Computed values

Ta$_3$C$_2$S$_2$ in #156 was studied in r²SCAN, where its cell volume per atom equals 14.8 Å³/atom.
Within r2SCAN+rVV10, Y$_4$O$_3$(O$_2$)$_3$ in #10 is found to have a cell volume per atom of 12.8 Å³/atom.
Zr5Si4 in P63/mcm was studied in r²SCAN, where its cell volume per atom equals 18.4 Å³/atom.
Within r²SCAN, Hf$_3$CO$_4$ in #166 is found to have a cell volume per atom of 11.3 Å³/atom.
SrN$_2$ (strontium diazenide) in #139 was studied in r2SCAN+rVV10, where its cell volume per atom equals 15.2 Å³/atom.
Within r2SCAN+D4, Pt$_{13}$Te$_{15}$ in #160 is found to have a cell volume per atom of 23.2 Å³/atom.
Ge2IrO6 in Cmmm was studied in r²SCAN, where its cell volume per atom equals 9.8 Å³/atom.
Within r²SCAN, wurtz-stannite Li$_2$CdSiS$_4$ is found to have a cell volume per atom of 20.6 Å³/atom.
Within r²SCAN, Pa$_3$Ge in #221 is found to have a cell volume per atom of 22.4 Å³/atom.
Within r2SCAN+rVV10, BaY4Sn4Se in Pmmn (no spin) is found to have a cell volume per atom of 28.8 Å³/atom.
Within GGA-PBEsol, NaNbO$_3$ (sodium niobate) in #161 is found to have a cell volume per atom of 11.9 Å³/atom. In the lab, it shows a volume of 11.93 Å³/atom (84 K, diffraction).
CsAuUSe$_3$ in #63 was studied in r2SCAN+rVV10, where its cell volume per atom equals 29.6 Å³/atom.
Within r2SCANh, CaY$_7$Mn$_7$ThO$_{24}$ in #1 is found to have a cell volume per atom of 11.7 Å³/atom.
Within r2SCAN+U+rVV10, orthorhombic lanthanum cuprate is found to have a cell volume per atom of 13.5 Å³/atom. When La2CuO4 (Cmce) is measured, the volume is 13.63 Å³/atom (diffraction).
Within r²SCAN, ordered Rb$_{0.5}$K$_{0.5}$CuTe in #164 is found to have a cell volume per atom of 29.8 Å³/atom.
TaSbO$_4$ in #14 was studied in HSE06, where its cell volume per atom equals 14.5 Å³/atom. When TaSbO4 (Pnna) is measured, the volume is 13.37 Å³/atom (diffraction).
Within HSEsol, TlAg$_4$Zn$_8$Al$_3$Te$_{16}$ in #115 is found to have a cell volume per atom of 29.3 Å³/atom.
Within r2SCAN+rVV10, Cs$_2$CdTe$_2$ in #72 is found to have a cell volume per atom of 44.9 Å³/atom.
Cu$_2$AlBTe$_4$ in #82 was studied in HSE06, where its cell volume per atom equals 24.6 Å³/atom.
ScSbO$_3$ in #163 was studied in r²SCAN, where its cell volume per atom equals 17.1 Å³/atom.
RbHf$_3$TiN$_5$ in #160 was studied in r²SCAN, where its cell volume per atom equals 12.8 Å³/atom.
Within rev-vdW-DF2, Ac$_6$O$_5$I$_6$ in #25 is found to have a cell volume per atom of 29.2 Å³/atom.
Tl$_3$PaF$_8$ in #140 was studied in PBE0, where its cell volume per atom equals 19.7 Å³/atom.
ordered Hf$_{0.25}$Zr$_{0.75}$O$_2$ in #115 was studied in r²SCAN, where its cell volume per atom equals 14.3 Å³/atom.